Computed values

trigonal ZnCoO2 (P3m1)
functional: MACE-MPA-0 (machine-learned potential)
remark: not the ground state
average volume per atom: 12 Å³/atom

cubic In3BP4 (P-43m)
functional: PET-OMat-S (machine-learned potential)
remark: without LO-TO splitting
top zone-centre optical mode: 536 cm^-1

Mn2FeTe3 (R-3c), at 8 GPa
functional: PBE
electronic DOS in a window of about ±0.4 eV centered on the Fermi energy: 0.984 states/eV per atom
spin polarization around the Fermi energy: -26.43 %
largest local magnetic moment (spin contribution): 1.766 Bohr magnetons

Pt2SnS2Te3Se, 2D slab, -1.2% uniaxial strain along a shortest lattice vector
functional: vdW-DF-cx
effective mass of electrons: 0.86 m0

SiGe (P63mc), -4.5% biaxial strain in the (0001) plane
functional: r2SCAN
remark: without LO-TO splitting
top zone-centre optical mode: 538 cm^-1
experimental value: Si0.5Ge0.5 (diamond-type random alloy, Fd-3m): highest zone-centre phonon = 490 cm⁻¹ (film, 300 K, Raman scattering)

rhombohedral Nb2Ru3N5 (R-3m), on the lattice of Ti3Nb2N5
functional: PBE
remark: doubtful
magnetic moment per atom: 0.2 μ_B/atom

orthorhombic In3P2Sb (Imm2)
functional: PBE+D3(BJ)
softest optical mode frequency at q = 0 (negative if unstable): 44.59 cm^-1

triclinic Co2Na2SO6 (P-1)
functional: PBE+U
ΔE_f: -1.5 eV per atom

vacancy-ordered double perovskite cesium hexaiodoplatinate(IV), +1.2% biaxial strain in the (001) plane
functional: r2SCAN
average volume per atom: 43 Å³/atom
experimental value: unstrained Cs2PtI6 (Fm-3m): volume = 38.59 Å³/atom (diffraction)

monoclinic Ta6CAsN4 (Pm), +3% uniaxial strain along [100], other dimensions held
functional: PBE
mean NN distance: 2.145 angstrom
shortest center-to-vertex distance in the Ta coordination polyhedron: 2.042 angstrom
longest center-to-vertex distance in the Ta coordination polyhedron: 2.518 angstrom

rhombohedral Ge9Sn (R3m)
functional: GFN1-xTB (tight binding)
average volume per atom: 25 Å³/atom

TiTaO4 (P-4m2), at 12 GPa
functional: r2SCAN
calculated band gap E_g: 0.0 eV